First-principles data

Within TPSS, tantalum (space group Im-3m) is found to have an average volume per atom of 17.9 Å³ per atom. In the lab, it shows a volume of 18.06 Å³/atom (diffraction).